Calculations on a neutral Mn vacancy (14-fold site) in Mn₆BGe₂ (space group P6̄2m) (cell size N_atoms = 27) with r2SCAN meta-GGA yield a density of states within about 0.4 eV of the Fermi level of 0.519 states/eV per atom, a spin polarisation near the Fermi level of -43.99 %, a net spin moment of the cell of 54.05 μB and a largest spin moment on one atom of 3.539 μB. With DFT (PBEsol), we obtain for Ru₄Nb₄C₃N (space group I4mm) a formation energy of -0.43 eV per atom. Calculations on a Pb-for-In substitution in InBiO₂ (indium bismuth oxide) (space group R3̄m) (1/7 substitution) with OFR2 yield a density of states within about 0.4 eV of the Fermi level of 0.132 states/eV per atom. With DFT (PBEsol), we obtain for a neutral O vacancy (site 3 of 8) in HfTi₂VO₈ (hafnium titanium vanadium oxide) (space group Cm) (cell size N_atoms = 36) a net spin moment of the cell of 5 μB and a largest spin moment on one atom of 1.151 μB. Calculations on V7Mo2 (space group C2/m) with r2SCAN+rVV10 yield a density of states within about 0.2 eV of the Fermi level of 1.293 states/eV per atom. With optB88-vdW, we obtain for intermetallic MgYSc (100) (space group P4/nmm) (thickness t = 8.4 Å) a work function of 2.61 eV. With PBEsol+DMFT, we obtain for intermetallic Ti₆PtSn (space group Pm3̄) a largest lasting moment of a d shell in the paramagnet of 0.192 μB and a largest instantaneous moment of a d shell of 1.664 μB. With DFT-LDA, we obtain for Sn₃TiSAsSe₆ (space group Cm) (distant pair) (remark: doubtful: it includes the strain energy of another functional's geometry) an interaction energy of the pair (negative for attraction) of -0.138 eV. Calculations on intermetallic ZrBi (100) (space group P4/nmm) (thickness t = 11.9 Å) with DFT-LDA yield a density of states within about 0.2 eV of the Fermi level of 0.660 states/eV per atom. With HSE06 hybrid DFT, we obtain for a neutral Sb-on-Al antisite in Hf2Pt2AlSb (space group Fdd2) (24-atom cell, from the pure elements) (remark: doubtful: it includes the strain energy of another functional's geometry) a formation energy of 2.12 eV. Calculations on a Ge-for-Bi substitution (next to 4 Bi and 8 Th) in intermetallic ThBi (space group Imma) (1/16 substitution) with DFT (PBEsol) yield a density of states within about 0.4 eV of the Fermi level of 0.960 states/eV per atom. With r2SCAN+D3(BJ)-ATM, we obtain for the (110) surface of RhSn4 (space group I41/acd) (8.9 Å film) a work function of 4.33 eV. Calculations on Sn₂HgZnTl₄S₈ (space group P2) with PET-OMat-S (machine-learned potential) yield a highest zone-centre vibration of the computed cell of 326.2 cm⁻¹ and an energy of mixing from Tl2HgSnS4 and Tl2ZnSnS4 in the C2 structure of 7.387 meV/atom. Calculations on a Cd-for-B substitution (site 2 of 2) in β-calcium tetraborate (1/16 substitution) with r2SCAN meta-GGA yield a calculated widest gap near the Fermi level of 5.463 eV and a calculated gap between filled and empty levels of 0.400 eV. When V2ZnO4 (I41/amd) is measured, a = 5.953, c = 8.374 Å (1.8 K, neutron powder diffraction). With r2SCAN meta-GGA, we obtain for tetragonal spinel V₂ZnO₄ (remark: not the ground state) a lattice constant a of 5.922 Å and a lattice constant c of 8.378 Å. With r2SCAN meta-GGA, we obtain for SnZrS₃Se (space group Cm) (remark: doubtful: it includes the strain energy of another functional's geometry) a formation energy of -1.06 eV per atom. With HSE06 hybrid DFT, we obtain for SrSiAs₂ (space group I4̄2d) a calculated band gap of 1.45 eV. With AM05, we obtain for an Ag-for-Au substitution (site 4 of 4) in CaAu₄Al₈Si (calcium gold aluminum silicide) (space group P4mm) (1/8 substitution) (remark: doubtful) a density of states within about 0.4 eV of the Fermi level of 0.275 states/eV per atom. With HSE06 hybrid DFT, we obtain for intermetallic Ti₅ZnGa₂ (100) (space group I4/mmm) (thickness t = 7.9 Å) (remark: doubtful: it includes the strain energy of another functional's geometry) a surface energy of 1.80 J/m². Calculations on a Ba-for-Rb substitution (4-fold site) in Rb₂PdO₂ (rubidium palladium oxide) (space group Cmc2₁) (1/12 substitution) with HSE06 hybrid DFT yield a calculated widest gap near the Fermi level of 1.460 eV, a calculated gap between filled and empty levels of 1.010 eV, a net spin moment of the cell of 1 μB and a largest spin moment on one atom of 0.388 μB. Calculations on In₅GaP₆ (indium gallium phosphide) (space group P2) with DD-RSH-CAM yield a calculated widest gap near the Fermi level of 1.508 eV and a calculated gap between filled and empty levels of 1.508 eV. When Al2Se3 (α) is measured, the band gap is 3.1 eV. With HSE06 hybrid DFT, we obtain for aluminium selenide (Al₂Se₃) (space group I4₁md) a calculated widest gap near the Fermi level of 3.534 eV and a calculated gap between filled and empty levels of 3.534 eV. Calculations on Ti₅B₆ (titanium boride) (space group Cmmm) with DFT (PBEsol) (remark: doubtful: the average over energy may be far from the value at the Fermi level itself, and can even change the other way) yield a density of states within about 0.4 eV of the Fermi level of 0.481 states/eV per atom. With r2SCAN+rVV10, we obtain for intermetallic Sc₄TiIn₅ (101) (space group P4/mmm) (thickness t = 9.3 Å) (remark: doubtful: it includes the strain energy of another functional's geometry) a surface energy of 1.54 J/m².